Simulation summary

At the r²SCAN+D3(BJ) level, the (110) surface of sodium hydride (NaH) [Fm-3m] (11.9-Å-thick slab) shows a calculated direct gap E$_g$,dir of 4.149 eV.
According to HSE06@PBE, In$_2$GaP$_2$As (010) [Imm2] (18.4-Å-thick slab) has a calculated direct gap E$_g$,dir of 1.402 eV.
According to r2SCAN, zincblende AlAs (110) (8.0-Å-thick slab) has a calculated direct gap E$_g$,dir of 2.072 eV. When bulk AlAs (F-43m) is measured, the smallest direct gap is 3.02 eV (at room temperature).
According to HSE06, zincblende CuCl (110) [F-43m] (3.8-Å-thick slab) has a calculated direct gap E$_g$,dir of 3.099 eV. Experiment gives bulk CuCl (F-43m) a band gap of 3.4 eV (4 K).
According to HSE06@PBE, Sn3Se5S [R3] has a calculated direct gap E$_g$,dir of 1.415 eV. When Sn3Se5S (alloy, P-3m1) is measured, the optical gap is 1.41 eV (300 K, piezoreflectance).
According to MS2, a sheet of GeH [P-3m1] (1 layer) has a calculated direct gap E$_g$,dir of 1.761 eV.
At the HSE06@PBE level, the (11-20) surface of akimotoite (MgSiO$_3$) [R-3] (9.4-Å-thick slab) shows a calculated direct gap E$_g$,dir of 5.588 eV. In experiments on bulk MgSiO3 (enstatite, Pbca), the band gap is 8.8 eV (300 K, normal-incidence specular reflectance).
According to HSE06@PBE, ordered W$_{0.5}$Mo$_{0.5}$Se$_2$ [Pmma] has a calculated direct gap E$_g$,dir of 1.472 eV. Measurements on W0.5Mo0.5Se2 (alloy, P63/mmc) find a smallest direct gap of 1.6 eV (80 K, reflectance).
At the HSE06@PBE level, MgGeN$_2$ (11-20) [P3m1] (9.6-Å-thick slab) shows a calculated direct gap E$_g$,dir of 2.068 eV. When MgGeN2 (Pna21) is measured, the band gap is 4.28 eV (film, optical transmittance).
At the HSE06 level, the (001) surface of cesium iodide (CsI$_3$) [Pnma] (15.7-Å-thick slab) shows a calculated direct gap E$_g$,dir of 2.831 eV. Experiment gives bulk CsI3 (Pnma) a band gap of 1.79 eV (single crystal).
According to HSE06@PBE, theta-Al$_2$O$_3$ (110) (8.6-Å-thick slab) has a calculated direct gap E$_g$,dir of 5.008 eV. When bulk Al2O3 (α, R-3c) is measured, the band gap is 8.7 eV (single crystal).
According to HSE06@PBE, the (0001) surface of Sr3AlN3 [P63/m] (13.3 Å film) has a calculated direct gap E$_g$,dir of 1.548 eV.
According to HSE06@PBE, Na5LiC6 [Imm2] has a calculated direct gap E$_g$,dir of 4.701 eV.
According to HSE06@PBE, barite-type KO$_4$Cl (001) (7.3-Å-thick slab) has a calculated direct gap E$_g$,dir of 7.651 eV. In the lab, bulk KO4Cl (Pnma) shows a band gap of 6.0 eV (approximate value).
According to r²SCAN+D3(BJ), a sheet of gamma-GaSe [R3m] (layer count 2) has a calculated direct gap E$_g$,dir of 2.084 eV. As measured, GaSe (R3m) has a band gap of 3.0 eV (film, doped, 2 layers, 77 K, Scanning tunnelling spectroscopy).
According to HSE06, ZnCd2Hg3S3Te3 [Cm] has a calculated direct gap E$_g$,dir of 0.185 eV.
According to HSE06@PBE, Sn2SSe3 [Pc] has a calculated direct gap E$_g$,dir of 1.505 eV.
According to HSE06@PBE, B2 RbCl (110) (8.2-Å-thick slab) has a calculated direct gap E$_g$,dir of 5.447 eV. In experiments on bulk RbCl (rocksalt, Fm-3m), the band gap is 8.2 eV (80 K, direct, Γ15(3/2)-Γ1 interband threshold, optical absorption).
At the HSE06 level, Sb4SSe2Te3 [Cm] shows a calculated direct gap E$_g$,dir of 0.359 eV.
At the HSE06 level, Ge$_2$BiSbTe$_5$ (010) [Cm] (6.2-Å-thick slab) (remark: doubtful: differences from other cells or methods may come from unequal k-meshes, smearings or other settings) shows a calculated direct gap E$_g$,dir of 1.119 eV.
According to HSE06@PBE, InAlPAs (11-20) [R3m] (8.2-Å-thick slab) has a calculated direct gap E$_g$,dir of 2.076 eV.
According to HSE06@PBE, W3S3TeSe2 [Cm] has a calculated direct gap E$_g$,dir of 1.581 eV.
At the PBEsol level, ordered Sn$_{0.5}$Ge$_{0.5}$O$_2$ (010) [P2$_1$/c] (7.0-Å-thick slab) shows a calculated direct gap E$_g$,dir of 1.848 eV.
At the PBE level, antifluorite Li$_2$Se shows a calculated direct gap E$_g$,dir of 3.389 eV.